Within DFT-r2SCAN, Ni2SeTe2 (P-1) is found to have a cell parameter a of 6.298 Å, a cell length b of 6.472 Å, a c-axis length of 6.529 Å, a D_calc of 7.275 g/cm3, a mean nearest-neighbour distance of 2.425 Å and a shortest nearest-neighbor distance of 2.358 Å.
The (001) facet of intermetallic Ba6Mg2In (Fmmm) (9.1 Å thick) was studied in PET-MAD-S 1.6 (machine-learned potential), where its surface formation energy equals 0.3 J/m².
Fe substituting for Ga (site 2 of 2) in Ga2Al3BN6 (R3) (1 in 8) was studied in DFT (LDA), where its total spin moment per cell equals 5 μB and its largest single-site spin moment (m_max) equals 3.855 μB.
Within DFT-PBEsol, a substitutional As impurity at the Se site (site 5 of 5) in Cd4Mg2Se5Te (P1) (1 in every 20 substituted) is found to have an energy of substitution of 2.3 eV.
The (010) facet of intermetallic TiW2AgAl5 (Fmm2) (6.7 Å thick) was studied in WC, where its vacuum work function equals 4.3 eV.
Within DFT-PBEsol, Ta4AlGe (I422) is found to have an E_f of -0.3 eV atom⁻¹.
Within PBEsol+D3(BJ), the (010) facet of GeS2 (Fdd2) (20.7 Å thick) (remark: doubtful: it includes the strain energy of another functional's geometry) is found to have a surface formation energy of 0.4 J/m².
GaNiIr2Ti3Si2 (Amm2) was studied in DFT-r2SCAN, where its mean nearest-neighbour (NN) distance of silicon for a coordination number of 12 equals 2.724 Å.
The (010) facet of Cs2AgVS4 (cesium silver vanadium sulfide) (Fddd) (13.9 Å thick) was studied in HISS, where its conduction band minimum below the vacuum level equals 2.9 eV.
Within DFT-r2SCAN, Sn substituting for Ge in α-cristobalite GeO2 (P41212) (1 in 8) is found to have a cell parameter a of 5.026 Å, a c-axis length of 7.246 Å, an avg. dopant–NN distance (4 neighbors) of 1.939 Å and a lattice volume change on a per-atom basis of 3.623 %.
Within DFT-PBEsol, a neutral Ni monovacancy in Rh2NiGe (rhodium nickel germanide) (Fm-3m) (32 atoms per supercell) is found to have a N(E) within ~0.4 eV of E_F of 1.050 states/eV per atom, a spin polarization near E_F of -36.18 %, a total spin moment per cell of 7.686 μB and a largest single-site spin moment (m_max) of 0.593 μB.
A substitutional La impurity at the Ca site in CaInAlF6 (calcium indium aluminum fluoride) (P312) (1 in every 6 substituted) was studied in DFT-r2SCAN, where its calculated maximum bandgap in the neighbourhood of the Fermi energy equals 3.494 eV and its calculated E_LUMO − E_HOMO equals 0.673 eV.
A substitutional Ga impurity at the Zn site in intermetallic BaNi3Zn2 (P6/mmm) (25% Ga doping) was studied in WC+SOC, where its N(E) within ~0.4 eV of E_F equals 0.511 states/eV per atom.
The (001) facet of intermetallic AuIn (Cmcm) (6.4 Å thick) was studied in DFT-PBEsol, where its N(E) within ~0.2 eV of E_F equals 0.473 states/eV per atom.
ordered Hf1.5Zr0.5Fe2Cu (P1) was studied in DFT-PBEsol, where its N(E) within ~0.4 eV of E_F equals 1.073 states/eV per atom and its formation energy referenced to the C2/c phases of Zr2Fe2Cu and Hf2Fe2Cu equals 0.389 meV/atom.
A (100)-oriented slab of intermetallic V2MnPd8 (with a thickness of about 13 Å, orientation given in the ordered crystal's own axes) was studied in HSE12s, where its N(E) within ~0.2 eV of E_F equals 0.256 states/eV per atom, its spin polarization near E_F equals 3.94 % and its largest single-site spin moment (m_max) equals 4.584 μB.
Within optB88-vdW, intermetallic Ta2Ni3Zn (P63/mmc) is found to have a N(E) within ~0.4 eV of E_F of 1.079 states/eV per atom.
When CuCNS (R3m) is measured, the band gap is 3.6 eV (beta, hexagonal (rhombohedral), powder, UV-visible absorption). Within DFT-r2SCAN, 3R beta-CuCNS (R3m) is found to have a calculated maximum bandgap in the neighbourhood of the Fermi energy of 2.384 eV and a calculated E_LUMO − E_HOMO of 2.384 eV.
The (001) facet of intermetallic HgCd2 (I4/mmm) (4.3 Å thick) was studied in DFT (LDA), where its N(E) within ~0.2 eV of E_F equals 0.489 states/eV per atom.
Within PBEsol+D3(BJ), the (010) facet of InAlTe3 (indium aluminum telluride) (Cc) (6.4 Å thick) is found to have an E_vac − E_VBM of 5.2 eV.
Within SCAN+rVV10, the (100) facet of UAsTe (P4/nmm) (4.1 Å thick) (remark: doubtful: the cells may be in different spin or electronic states, so their differences needn't come from the stated change) is found to have a vacuum work function of 5.1 eV.
In5AlP2As3Sb (Pm) was studied in PET-OMAD-S (machine-learned potential), where its isotropic aggregate V_P equals 4.179 km s⁻¹, its polycrystalline shear wave velocity equals 2.230 km s⁻¹ and its Debye characteristic temperature from elastic data equals 246.7 K.
Within r2SCAN+rVV10, a substitutional Al impurity at the Zn site (site 4 of 4) in HgZn2Te3 (mercury zinc telluride) (Pm) (1 in every 8 substituted) (remark: doubtful) is found to have an energy of substitution of 1.0 eV.
The (001) facet of Ca2BN2Cl (Pnma) (9.0 Å thick) was studied in PET-OMat-S (machine-learned potential), where its surface formation energy equals 1.5 J/m².
Within DFT-PBEsol, the (001) facet of orthorhombic TiGdO3 (10.7 Å thick) is found to have a vacuum work function of 3.0 eV.
The (110) facet of Zn2OS (I-42d) (3.5 Å thick) was studied in WC, where its conduction band minimum below the vacuum level equals 3.3 eV.
Within PBEsol+DMFT, a substitutional Si impurity at the Ge site (site 4 of 4) in ZrMn6GaGe5 (zirconium manganese gallium germanide) (P-6m2) (1 in every 15 substituted) is found to have a max. long-lived d moment (PM state) of 1.963 μB and a largest instantaneous d-shell magnetic moment of 2.641 μB.
Within HSE06+D3, a sheet of HfTe5 (Cm) (3 layers) (remark: doubtful) is found to have a conduction band minimum below the vacuum level of 4.3 eV.
Within DFT-r2SCAN, a substitutional Hf impurity at the Sc site (site 2 of 2) in Y2Sc4InN7 (yttrium scandium indium nitride) (R-3m) (1 in every 12 substituted) is found to have a cell parameter a of 3.289 Å, an avg. dopant–NN distance (6 neighbors) of 2.248 Å and a lattice volume change on a per-atom basis of -0.055 %.
The (110) surface of V4Fe5Al (P4/mmm) (4.0 Å film) was studied in DFT-r2SCAN (remark: doubtful), where its mean nearest-neighbour distance equals 2.415 Å, its film thickness (nucleus to nucleus) equals 3.017 Å and its shortest nearest-neighbor distance equals 2.377 Å.
An isolated sheet of HfSbS4 (C2/m) (2 monolayers) was studied in HSE06+D3(BJ) (remark: doubtful), where its vacuum work function equals 6.0 eV.
A substitutional Ti impurity at the Ga site in GaZnNO (Pca21) (1 in every 8 substituted) was studied in DFT-HSE06, where its calculated maximum bandgap in the neighbourhood of the Fermi energy equals 2.796 eV and its calculated E_LUMO − E_HOMO equals 0.000 eV.